Computed values

PrHI2 in R3m by DFT-r2SCAN (remark: 4f levels left out) => calculated VBM–CBM gap 3.35 eV
imiterite (Ag2HgS2) in P21/c by DFT-HSE06 => calculated VBM–CBM gap 1.44 eV
CaGd2Te4 in P2/m by DFT-HSE06 => calculated VBM–CBM gap 1.29 eV
MnNi3Ge2 in P63/mmc by r²SCAN+rVV10 => calculated VBM–CBM gap 0.00 eV
Ag2HgO2 in P43212 by DD-RSH-CAM with spin-orbit coupling => calculated VBM–CBM gap 1.72 eV
InSiSe3 in R-3 by DFT-r2SCAN => calculated VBM–CBM gap 1.37 eV
NdVGe3 in P63/mmc by DFT-PBEsol (remark: 4f levels left out) => calculated VBM–CBM gap 0.00 eV
Mg2ZnSeS2 in Cmc21, start: r²SCAN by GW (G0W0 from r²SCAN) => calculated VBM–CBM gap 4.56 eV
PrNbO4 in C2/c by DFT-HSE06 (remark: 4f levels left out) => calculated VBM–CBM gap 5.31 eV
BaCaO2 in Pnma by DFT-HSE06 => calculated VBM–CBM gap 4.27 eV
In2HfS3 in P21/m by DFT-r2SCAN => calculated VBM–CBM gap 0.29 eV
KV3O7 in Pmmn by DFT-r2SCAN => calculated VBM–CBM gap 0.00 eV
La12Bi3NbO28 in C2/m by r²SCANh => calculated VBM–CBM gap 2.98 eV
Ca2MgBi2 in Cmc21 by DFT-HSE06 => calculated VBM–CBM gap 0.72 eV
LiCuIn2Se4 in I-4 by HSE06+D3 => calculated VBM–CBM gap 1.72 eV [measured: LiCuIn2Se4 (alloy, I-42d): band gap = 1.5 eV]
β1-K2UF6 by DFT-HSE06 => calculated VBM–CBM gap 3.57 eV